First-principles data

trigonal TlYGeBr6 in P312; r2SCAN meta-GGA; calculated smallest direct gap: 3.720 eV
AlV2C MAX phase; r2SCAN meta-GGA; volume: 11.8 Å³/atom
monoclinic In3Al9Ru4 in P2/m; DFT (PBEsol); energy of formation: -0.35 eV/atom
rock-salt TaC, +1.6% biaxial strain in the (110) plane, other dimensions held; r2SCAN meta-GGA; density of states within about 0.2 eV of the Fermi level: 0.312 states/eV per atom; mean Fermi velocity: 9.664 10⁵ m/s; Drude plasma energy (mean over directions): 8.225 eV; resistivity times mean free path, ρλ (mean over directions): 7.205 10⁻¹⁶ Ω m²; energy relative to the unstrained cell: 13.67 meV/atom; mean in-plane stress, positive in tension: 11.97 GPa; vs expt.: unstrained TaC (Fm-3m): plasma energy = 7.9 eV (fit to optical phase data)
rock-salt NaBr in Fm-3m; DFT (PBEsol); bulk modulus: 22 GPa; vs expt.: bulk modulus = 20.3 GPa (isothermal, static compression)
gamma-InSe in R3m, +4.5% shear strain between [1-100] and [0001]; rVV10; energy relative to the unstrained cell: 2.151 meV/atom; shear stress: 0.522 GPa
rhombohedral Li2RbSb in R-3m; WC; volume: 29.4 Å³/atom
rhombohedral CsPS2 in R-3m; DFT (PBEsol); elastic constant C13: 27.81 GPa; elastic constant C33: 118.2 GPa; elastic constant C44: 32.21 GPa; Poisson's ratio (Hill average): 0.216; longitudinal speed of sound in a polycrystal: 4.862 km/s; transverse speed of sound in a polycrystal: 2.925 km/s
tetragonal Au2Pt4MnMgN2 in I4/mmm, on the lattice of MgMnNi4Au2N2; HSE06 hybrid DFT; calculated band gap: 0.00 eV
orthorhombic Pb2CaF6 in Immm, on the lattice of SrPb2F6; N12; mean electronic relative permittivity: 2.791; long-wavelength refractive index (mean over directions): 1.671
BeHgS2 in P-4m2, -2.25% uniaxial strain along [001]; DD-RSH-CAM; calculated smallest direct gap: 2.374 eV
trigonal ReNb2ZrS8 in P3m1, -0.8% biaxial strain in the (0001) plane; HISS; largest spin moment on one atom: 0.659 μB
trigonal HfSSe in P3m1, -3% biaxial strain in the (0001) plane; evGW@r2SCAN; calculated smallest direct gap: 2.604 eV
HfMoS3Te in P3m1, at 0.5 GPa; rVV10; calculated band gap: 0.00 eV
Ga2Al4P3Bi3 in P-4m2; DFT (PBEsol); volume: 25.5 Å³/atom
MoGaSb in I4mm; DFT (PBEsol); density of states within about 0.2 eV of the Fermi level: 0.207 states/eV per atom; mean Fermi velocity: 3.384 10⁵ m/s; shear modulus (Hill average): 117.1 GPa; Young's modulus (Hill average): 280.3 GPa; elastic constant C11: 278.8 GPa; elastic constant C12: 96.88 GPa